Simulation summary

monoclinic ordered BiScSe2Te0.25S0.75 [Pm], constrained to the Bi4As4Se8TeS3 lattice / rev-vdW-DF2 / direction-averaged hole mass mh (harmonic mean): 0.376 m_0
rhombohedral LuOSi [R-3m], shear strain of +1.12% between the [11-20] and [1-100] directions / r²SCAN-L / direction-averaged hole mass mh (harmonic mean): 0.608 m_0
monoclinic C6H6N2O4S [Cc], shear strain of +1.5% between the [001] and [010] directions / r²SCAN+D3(BJ) (remark: doubtful) / direction-averaged hole mass mh (harmonic mean): 2.852 m_0
orthorhombic La2MgO5Sr [Immm] / rSCAN / direction-averaged hole mass mh (harmonic mean): 1.551 m_0
tetragonal Al3CuP2Se2 [P-4m2] / PBEsol+U+SOC / direction-averaged hole mass mh (harmonic mean): 0.394 m_0 / G_Hill: 35.42 GPa / E_Hill: 92.23 GPa / c11: 136.3 GPa / c12: 36.97 GPa
monoclinic C12H16CdN2O8 [C2/m], P = 4.5 GPa / r²SCAN+D3(BJ) / direction-averaged hole mass mh (harmonic mean): 2.534 m_0
wolframite-type GaTaO4 [P2/c], -2% biaxial strain in the (010) plane / DFT-PBEsol (remark: doubtful) / direction-averaged hole mass mh (harmonic mean): 1.250 m_0
orthorhombic AlAuO2 [Pna21], constrained to the AgAlO2 lattice / DFT-r2SCAN / direction-averaged hole mass mh (harmonic mean): 2.518 m_0
monoclinic benzene (C6H6) / MVS (remark: doubtful) / direction-averaged hole mass mh (harmonic mean): 4.376 m_0
trigonal CrI6LiRb2 [P-3m1] / WC / direction-averaged hole mass mh (harmonic mean): 0.864 m_0 / highest spin magnetic moment among all atomic sites: 2.809 μB / spin-orbit-induced magnetic anisotropy energy (positive for an easy axis): 0.007 meV/atom / uniaxial magnetocrystalline anisotropy constant Ku (positive for easy axis): 0.031 MJ/m³ / mL (most magnetic element): 0.080 μB
SiO2 [P6322] / DFT (LDA) (remark: doubtful) / direction-averaged hole mass mh (harmonic mean): 1.607 m_0
monoclinic ordered Ag2CdSn0.5Ge0.5S4 [Pm], P = 1.5 GPa / BEEF-vdW / direction-averaged hole mass mh (harmonic mean): 0.402 m_0
monoclinic C2I4O2Pt2 [C2/c], under biaxial strain of +0.8% in the (010) plane / rev-vdW-DF2 (remark: doubtful) / direction-averaged hole mass mh (harmonic mean): 1.928 m_0
orthorhombic Bi2Na2O2SSe [Cmm2], Cmm2 ordering / DFT-r2SCAN / direction-averaged hole mass mh (harmonic mean): 0.934 m_0 / energy per atom referenced to the P4mm atomic arrangement: 1.386 meV/atom
hexagonal tungsten diselenide (WSe2) [P-6m2], P = 1.5 GPa / GFN1-xTB (tight binding) / direction-averaged hole mass mh (harmonic mean): 0.773 m_0; vs lab value: WSe2 (1H monolayer, P63/mmc): hole mass 0.42 m_e (monolayer, doped, scanning SET compressibility)
rhombohedral HfLa2O6Pb [R3] / DFT-r2SCAN (remark: doubtful) / direction-averaged hole mass mh (harmonic mean): 2.619 m_0